crystal & space group & case & method & remark & result & measured \\
\hline
BiO$_6$Sc$_2$Ti & R3 & - & PBEsol & - & volume 12.3 Å³ per atom & - \\
NaO$_2$SV & P4/mmm & on the lattice of NaTaO2S & WC & - & largest spin moment on one atom 0.000 μB & - \\
GeSc2SeTe3 & Imm2 & - & PET-OMat-S (machine-learned potential) & - & lowest optical phonon at the zone centre (negative if imaginary) -60.76 cm⁻¹ & - \\
Ag$_2$NbO$_6$Ta & R$\bar{3}$ & - & r2SCAN & - & computed band gap 1.89 eV & - \\
HfW3Mo2N6 & C2/m & - & SevenNet-0 (machine-learned potential) & - & formation energy -0.56 eV per atom & - \\
Ni$_4$Sb$_4$Sc$_3$Y & P$\bar{4}$3m & at 12 GPa & PBEsol & - & hole mass (harmonic mean over directions) 0.355 m_e & - \\
NiRu2Co & P-6m2 & on the lattice of MoRu2Co & LDA & - & density of states within about 0.2 eV of the Fermi level 1.252 states/eV per atom; mean Fermi velocity 3.068 10⁵ m/s; spin polarisation near the Fermi level 11.54 %; largest spin moment on one atom 1.061 μB & - \\
zirconium germanate & P4/mmm & - & PBEsol & without LO-TO splitting & highest zone-center phonon 674 cm⁻¹ & ZrGeO4 (I41/a): highest zone-centre phonon = 802 cm⁻¹ (powder, Raman spectroscopy) \\
FeMnNiPt & Pmmm & +1% biaxial strain in the (100) plane & revPBE & not the ground state & density of states within about 0.2 eV of the Fermi level 1.137 states/eV per atom; spin polarisation near the Fermi level 2.71 %; largest spin moment on one atom 2.998 μB & - \\
AuBr$_2$Li & R$\bar{3}$m & - & r2SCAN & - & electron effective mass 0.28 electron masses & - \\
purple plague (AuAl$_2$) & Fm$\bar{3}$m & at 4 GPa & PBEsol & - & lattice constant a 5.937 Å; density 7.963 g/cm³; mean distance to the nearest neighbour 2.571 Å; shortest distance from Au to its first shell of neighbours 2.571 Å; longest distance from Au to its first shell of neighbours 2.571 Å; change in volume -3.170 % & AuAl2 (fcc, Fm-3m) at ambient pressure: density = 7.71 g/cm³ (X-ray density from lattice constant); AuAl2 (fluorite, Fm-3m) at ambient pressure: a = 5.998 Å \\
C$_5$HfSi$_4$ & P3m1 & - & PET-OMat-S (machine-learned potential) & - & volume 11.6 Å³ per atom & - \\
Mn2GaAlSn2 & P4mm & spins ferromagnetic & PBE & - & volume 17.7 Å³ per atom & - \\
cubic SrF2 & Fm-3m & +1% biaxial strain in the (110) plane & HSE06@PBE & - & computed smallest direct gap 9.099 eV & - \\
Mg6PdSb & Amm2 & - & r2SCAN & - & computed band gap 0.00 eV & - \\
BaHgSb$_2$Sr & P3m1 & - & PET-OMAD-S (machine-learned potential) & - & volume 34.3 Å³ per atom & - \\
zirconium diselenide & Fm$\bar{3}$m & - & vdW-DF-cx & - & volume 23.7 Å³ per atom & - \\
BInSb$_2$ & P3m1 & at 4.5 GPa & WC & - & density of states within about 0.2 eV of the Fermi level 0.314 states/eV per atom; mean Fermi velocity 5.825 10⁵ m/s & - \\
AlIn$_5$P$_6$ & Cm & - & PBEsol & - & lattice constant a 17.88 Å; lattice constant b 4.109 Å; lattice constant c 8.220 Å; density 4.448 g/cm³; mean distance to the nearest neighbour 2.482 Å; β of the conventional cell 103.3 ° & - \\
STeZn$_2$ & P3m1 & at 0.5 GPa & PET-MAD-S 1.6 (machine-learned potential) & without LO-TO splitting & highest zone-center phonon 295 cm⁻¹ & - \\
C$_2$SiSn & P$\bar{4}$m2 & - & HSE06@PBE & - & computed smallest direct gap 2.769 eV & - \\
GaO$_8$Sc$_3$Zn$_2$ & R$\bar{3}$m & - & MACE-MPA-0 (machine-learned potential) & - & elastic constant C44 61.42 GPa; Poisson's ratio (Hill average) 0.311; longitudinal speed of sound in a polycrystal 7.446 km/s; transverse speed of sound in a polycrystal 3.897 km/s; elastic Debye temperature 568.1 K & - \\
S$_5$Sn$_2$Te$_3$W$_2$ & P3m1 & +1% biaxial strain in the (0001) plane & rev-vdW-DF2 & - & volume 23.1 Å³ per atom & - \\
Rh & Fm-3m & - & PBEsol & - & density of states within about 0.2 eV of the Fermi level 1.216 states/eV per atom; mean Fermi velocity 6.429 10⁵ m/s & - \\